Computed values

1. TiCo4Al3 (space group I4/mmm): r2SCAN theoretical density 6.39 g/cm³, decomposition energy (negative if stable) 14 meV/atom, cohesive energy Ec 4.85 eV per atom, Fermi-level density of states 0.25 per eV per atom
2. Cd3SiO5 (tricadmium silicate) (space group P4/nmm), neutral V_O center: r²SCAN with the RPA's correction formation energy of a neutral O vacancy including the random phase approximation correction 3.11 eV
3. BiAlTeO6 (space group P312): r2SCAN (remark: no self-trapped carrier was found) STH binding energy 0.00 eV
4. pyrophanite (manganese titanate): r2SCAN V/N 10.7 Å³ per atom; vs measured: volume = 10.89 Å³/atom (diffraction)
5. orthorhombic bismuth sulfide: HSE06 with spin-orbit coupling calculated electronic band gap 1.46 eV; vs measured: band gap = 1.3 eV (orthorhombic)
6. Ca2SF2 (space group P-3m1): HSE06 calculated electronic band gap 4.76 eV
7. ZrTa2AlC2 (space group P6_3/mmc): r2SCAN net spin moment 0.00 Bohr magnetons per atom
8. La5GeSe4 (space group I4/m): r2SCAN elongation of the crystal's equilibrium form 1, flatness of the minimum-surface-energy crystal shape 1.014, mean specific surface energy of the Wulff polyhedron 0.62 J/m², formation energy ΔEf for a 5 nm crystallite -1.902 eV per atom, sphericity Ψ of the equilibrium particle shape 0.82